Computed values

Formula  Space group  System  Theory  Remark  Result  experiment
tetragonal Mo$_{4}$CoPtNi$_{2}$  P4/mmm  -  MACE-MPA-0 (machine-learned potential)  without LO-TO splitting  highest Γ-point phonon frequency 209 cm^-1  -
wurtzite HgTe  -  -  PBEsol  doubtful  volume 34.6 Å³ per atom  HgTe (F-43m): volume 34.01 Å³/atom (diffraction)
AuCu3-type ScIn$_{3}$  Pm$\bar{3}$m  -  r2SCAN  -  volume 22.7 Å³ per atom  volume 22.18 Å³/atom (diffraction)
GaAl2BSb4  Pmm2  -  PBEsol  -  formation energy from the elements 0.13 eV/atom  -
rock salt LaP  Fm$\bar{3}$m  -  PBE  -  volume 27.7 Å³ per atom  volume 27.34 Å³/atom (diffraction)
monoclinic ordered Ga$_{0.5}$Al$_{0.5}$Sb$_{0.25}$As$_{0.75}$  Cm  -  GFN1-xTB (tight binding)  -  Hill shear modulus 24.24 GPa; isotropic Young's modulus in the Voigt–Reuss–Hill (VRH) scheme 64.12 GPa; Hill-averaged Poisson ratio 0.323; empirical-model Hv 3.660 GPa; longitudinal sound velocity v$_{l}$ (polycrystalline) 4.441 km s⁻¹; S-wave velocity of the polycrystalline material 2.272 km s⁻¹  -
trigonal CdZn$_{2}$S$_{3}$  P3m1  -2.4% strain applied along the [1$\bar{1}$00] axis  r2SCAN  -  avg. transverse strain ε$_{T}$ 0.761 %  -
cubic YTi$_{4}$Cu$_{3}$O$_{12}$  Im$\bar{3}$  +1.6% strain applied along the [111] axis  PBEsol  -  electronic DOS in a window of about ±0.4 eV centered on the Fermi energy 0.211 states/eV per atom; maximum site-projected spin moment 0.427 μB  -
rhombohedral NaBrF$_{2}$  R$\bar{3}$m  cell parameters taken from NaIF$_{2}$  GW (G0W0@PBE)  -  calculated direct gap E$_{g}$,dir 7.123 eV  -
GaSb  -  -  PBE  doubtful: the gap is so narrow that the bands may be crossed or inverted  calculated direct gap E$_{g}$,dir 0.056 eV  band gap 0.67 eV (298 K)
monoclinic B$_{2}$NP  Cm  -  GFN1-xTB (tight binding)  -  harmonic mean of the directional hole effective masses 0.401 m0; Hill shear modulus 151.7 GPa; isotropic Young's modulus in the Voigt–Reuss–Hill (VRH) scheme 367.6 GPa; max. Γ phonon freq. (computed cell) 995.0 cm^-1; configurational energy (R3m ordering taken as zero) -31.70 meV/atom  -
MgCdTe2  R3m  -  PBEsol  -  volume 34.4 Å³ per atom  -
rhombohedral ordered LiTa$_{0.5}$Nb$_{0.5}$O$_{3}$  R$\bar{3}$  (0001) biaxial strain, ε = -1.5%  PBEsol  -  strain energy 4.178 meV/atom; average in-plane stress (tensile positive) -3.845 GPa  -
tetragonal Ni$_{6}$InAs  P4/mmm  (100) biaxial strain, ε = +1.2%  rSCAN  doubtful  electronic DOS in a window of about ±0.2 eV centered on the Fermi energy 0.594 states/eV per atom  -
rhombohedral CuGaCr$_{2}$Se$_{6}$  R3  -  SevenNet-0 (machine-learned potential)  doubtful: it relaxed to a cell whose proportions differ from the given one's by over 8%  lowest optical phonon frequency at Γ (imaginary shown as negative) 38.41 cm^-1  -
SnO  -  sheet  HSE06@PBE  -  ionization potential (IP) 6.01 eV  -
hexagonal W$_{3}$AlC$_{2}$  P6$_{3}$/mmc  -1.6% strain applied along the [0001] axis  PBEsol  -  electronic DOS in a window of about ±0.4 eV centered on the Fermi energy 0.637 states/eV per atom; strain energy 2.892 meV/atom; longitudinal stress in uniaxial tension (+) or compression (−) -4.769 GPa  -
hexagonal NiAgCu$_{2}$In$_{2}$  P$\bar{6}$m2  at a pressure of 1.5 GPa  PBE  -  lattice parameter along the a axis 4.512 Å; lattice parameter c 5.463 Å; crystal density 9.020 g/cc; mean NN distance 2.602 Å; shortest bond length from Cu to its first coordination sphere 2.596 Å; maximum first-shell Cu–neighbour separation r$_{max}$ 2.974 Å  -
monoclinic GdGaAl$_{2}$O$_{6}$  Cm  -  SevenNet-0+D3(BJ) (machine-learned potential)  without LO-TO splitting  highest Γ-point phonon frequency 791 cm^-1  -
hexagonal MoSSe  P$\bar{6}$m2  +3.6% shear deformation between [1$\bar{1}$00] and [11$\bar{2}$0]  HSE06@PBE  -  calculated direct gap E$_{g}$,dir 1.475 eV  -
wilkmanite (Ni$_{3}$Se$_{4}$)  C2/m  (010) biaxial strain, ε = +4.5%  LDA  -  calculated bandgap energy 0.00 eV  unstrained Ni3Se4 (C2/m): band gap 0 eV (metallic, no gap)
monoclinic LuScSi$_{2}$O$_{7}$  C2  -  SevenNet-0+D3(BJ) (machine-learned potential)  -  formation energy from the elements -3.33 eV/atom  -
tetragonal Nb$_{2}$CrB$_{2}$  P4/mbm  -  PBE  -  magnetic moment 0.00 μB/atom  -
WZ InP  -  (11$\bar{2}$0) biaxial strain, ε = -1%  PBE+D3  -  calculated direct gap E$_{g}$,dir 0.758 eV  InP (P63mc): band gap 1.42 eV (nanostructure, 300 K, photoluminescence)
TiPtSiGe  Pmn21  +3% uniaxial strain along [100], other dimensions held  r2SCAN  doubtful: the average over energy may be far from the value at the Fermi level itself, and can even change the other way  electronic DOS in a window of about ±0.2 eV centered on the Fermi energy 0.359 states/eV per atom  -
cubic TaC  -  -  revPBE  -  volume 11.3 Å³ per atom  volume 11.04 Å³/atom (diffraction)
wurtzite MgTe  P63mc  +1.5% biaxial strain in the (0001) plane  optB88-vdW  -  lowest optical phonon frequency at Γ (imaginary shown as negative) 48.08 cm^-1  -
InAg3O2  R-3m  -  PBE  -  formation energy from the elements -0.20 eV/atom  -
hexagonal Co$_{4}$InGe  P$\bar{6}$m2  -  PBE  -  magnetic moment 0.64 μB/atom  -
rhombohedral ordered Cd$_{0.5}$Zn$_{0.5}$Se  R3m  biaxially strained by +2% in the (0001) plane, cell otherwise fixed  Stillinger-Weber (force field)  -  lowest optical phonon frequency at Γ (imaginary shown as negative) 72.97 cm^-1  -
orthorhombic LiC  Immm  -  PBE0@PBE  -  calculated bandgap energy 5.36 eV  -
tetragonal BSbO$_{4}$  I$\bar{4}$  -  PBEsol  -  formation energy from the elements -1.69 eV/atom  -